{"formula": "AlCu₇", "sg": "P2/m", "xc": "r2SCAN meta-GGA", "remark": "doubtful: it includes the strain energy of another functional's geometry", "heat of formation [eV per atom]": -0.07}
{"formula": "La₄SbP₂Se", "sg": "P2/m", "xc": "DFT-LDA", "heat of formation [eV per atom]": -1.65}
{"formula": "CrFePt₂", "sg": "C2/m", "xc": "PET-OMat-S (machine-learned potential)", "heat of formation [eV per atom]": -0.19}
{"formula": "Au4GeSb3", "sg": "Pm-3m", "xc": "GAM", "heat of formation [eV per atom]": 0.18}
{"formula": "Co₄NiCu₃", "sg": "R3̄m", "xc": "PET-OMat-S (machine-learned potential)", "heat of formation [eV per atom]": 0.12}
{"formula": "Zn2Sc2S2Se3", "sg": "P-3m1", "xc": "DFT-LDA", "heat of formation [eV per atom]": -1.02}
{"formula": "LiTaO₂", "sg": "P6₃/mmc", "xc": "MACE-MPA-0 (machine-learned potential)", "heat of formation [eV per atom]": -2.42}
{"formula": "C₆H₁₄N₄O₄Se₂", "sg": "P1̄", "xc": "SevenNet-l3i5+D3(BJ) (machine-learned potential)", "remark": "doubtful: it relaxed to a cell whose proportions differ from the given one's by over 8%", "heat of formation [eV per atom]": -0.40}
{"formula": "SbFeO₃", "sg": "Pnma", "xc": "r2SCAN meta-GGA", "remark": "not the ground state", "heat of formation [eV per atom]": -1.37}
{"formula": "TlPtBiO6", "sg": "P312", "xc": "vdW-DF2", "remark": "doubtful: it includes the strain energy of another functional's geometry", "heat of formation [eV per atom]": -0.68}
{"formula": "Zn2SnSiAs4", "sg": "Ama2", "xc": "SevenNet-0 (machine-learned potential)", "heat of formation [eV per atom]": -0.16}
{"formula": "TiAg", "sg": "P4/mmm", "xc": "DFT (PBEsol)", "heat of formation [eV per atom]": 0.05, "experiment": "TiAg (P4/nmm): formation enthalpy -3.199 kJ/mol (powder, direct synthesis calorimetry)"}
{"formula": "Hf₃Zr₃FeBi₂", "sg": "P6̄2m", "xc": "TPSS", "remark": "doubtful: it includes the strain energy of another functional's geometry", "heat of formation [eV per atom]": -0.33}
{"formula": "Pd₆TeSe₇", "sg": "Cm", "xc": "r²SCAN+rVV10", "heat of formation [eV per atom]": -0.29}
{"formula": "CdHg2Zn2Te5", "sg": "R3m", "xc": "DFT-LDA", "remark": "doubtful: it includes the strain energy of another functional's geometry", "heat of formation [eV per atom]": -0.13}
{"formula": "AgGaSe₂", "sg": "Ama2", "xc": "DFT (PBEsol)", "heat of formation [eV per atom]": -0.35, "experiment": "AgGaSe2 (I-42d): formation enthalpy -239.4 kJ/mol (298 K, EMF)"}